DFT-HSE06 predicts that sodium calcium hafnium telluride (Na2CaHfTe4) (space group P2/m, monoclinic) ((001) biaxial strain, ε = -1.6%) has a volume of 30.0 Å³/atom.
DFT-PBEsol gives barium zinc oxide (BaZn2O3) (space group Immm, orthorhombic) a volume of 13.1 Å³/atom.
r²SCAN+SOC gives Pd8STe (space group P-4, tetragonal) ((001) biaxial strain, ε = -0.8%) a volume of 16.0 Å³/atom.
DFT-HSE06 gives Pd4Al3 (space group Immm) a volume of 14.7 Å³/atom.
r²SCAN+D4 gives F2HNa (space group R-3m, rhombohedral) a volume of 11.5 Å³/atom. Experiment gives it a volume of 11.98 Å³/atom (diffraction).
BLYP predicts that strontium scandium oxide (SrSc2O4) (space group Fd-3m, cubic) has a volume of 14.9 Å³/atom.
DFT-PBEsol predicts that silver manganese aluminum oxide (AgMn2AlO4) (space group I-42m, tetragonal) (remark: not the ground state) has a volume of 12.7 Å³/atom.
vdW-DF3-opt2 gives tetradymite-type Sb2SeTe2 (space group R-3m, rhombohedral) a volume of 30.8 Å³/atom. As measured, it has a volume of 30.32 Å³/atom (302 K, diffraction).
MEAM (force field) gives SiC (space group Imm2) (at 15 GPa) a volume of 7.1 Å³/atom. In experiments on SiC (R3m) at ambient pressure, the volume is 10.35 Å³/atom (diffraction).
vdW-DF3-opt2 predicts that KNaCu2Br4 (space group I222) has a volume of 28.0 Å³/atom.
DFT-r2SCAN predicts that the Zr-Ir-Pt-Ni compound ZrIrPtNi (space group Pmmm, orthorhombic) has a volume of 15.0 Å³/atom.
optB86b-vdW gives AsB2P (space group Cm, monoclinic) a volume of 12.8 Å³/atom.
DFT-r2SCAN gives barium magnesium nitride (BaMg2N2) (space group P-3m1, trigonal) a volume of 15.7 Å³/atom.
MS-PBEl predicts that vanadium nickel antimonide (VNiSb) (space group F-43m, cubic) (at 2.5 gigapascals) has a volume of 16.5 Å³/atom.
BEEF-vdW predicts that AlP (space group P42/mnm) (+1% biaxial strain in the (100) plane) has a volume of 22.0 Å³/atom.
rMS-RPBEl predicts that hafnium tantalum silicide (Hf2TaSi6) (space group C222, orthorhombic) has a volume of 15.4 Å³/atom.
BEEF-vdW gives the Hf-Co-Ga compound HfCo2Ga (space group Fm-3m, cubic) a volume of 13.8 Å³/atom.
M06-SX predicts that lanthanum yttrium vanadium oxide (LaYV2O8) (space group I-4m2, tetragonal) (at 12 gigapascals) has a volume of 13.2 Å³/atom.
optB88-vdW predicts that HfSe2Te2Ti (space group P2/m, monoclinic) (uniaxial strain ∥ [010]: +2%) has a volume of 27.6 Å³/atom.
DFT-r2SCAN gives the Cu-Hg-Al compound Cu3HgAl8 (space group Pm-3m, cubic) a volume of 16.7 Å³/atom.
DFT-PBEsol gives titanium nitride (Ti2N) (space group P-3m1, trigonal) a volume of 12.1 Å³/atom. Measurements on Ti2N (I41/amd) find a volume of 12.58 Å³/atom (diffraction).
r²SCAN+D3(BJ) gives B2 AlRh (space group Pm-3m, cubic) (uniaxial strain ∥ [110]: -1%) a volume of 13.0 Å³/atom.
DFT-r2SCAN predicts that MgSe4TeZn4 (space group Imm2, orthorhombic) has a volume of 24.6 Å³/atom.
DFT-r2SCAN gives Rb2MgCl4 (space group I4/mmm) a volume of 28.9 Å³/atom.
optB88-vdW predicts that SnReS4 (space group R3m) has a volume of 20.4 Å³/atom.
HISS gives the V-Cr-Mo compound V2CrMo2 (space group I4mm, tetragonal) a volume of 13.4 Å³/atom.
r²SCAN+D3(BJ) predicts that the W-Pd compound WPd2 (space group Immm, orthorhombic) has a volume of 14.6 Å³/atom.
optPBE-vdW gives Ag2Al2SSe3 (space group C2, monoclinic) a volume of 24.5 Å³/atom.
SevenNet-0 (machine-learned potential) predicts that the W-Mo compound W5Mo (space group P-3m1, trigonal) has a volume of 16.2 Å³/atom.
DFT-PBEsol gives cadmium manganese sulfide (Cd2MnS3) (space group P6_3mc, hexagonal) (remark: not the ground state) a volume of 23.5 Å³/atom.
MS-PBEl predicts that the Cu-Zn compound Cu3Zn (space group Pmm2, orthorhombic) has a volume of 11.9 Å³/atom.
DFT (LDA) gives the Na-Ca-Cd-Bi compound NaCaCdBi (space group F-43m, cubic) a volume of 25.8 Å³/atom.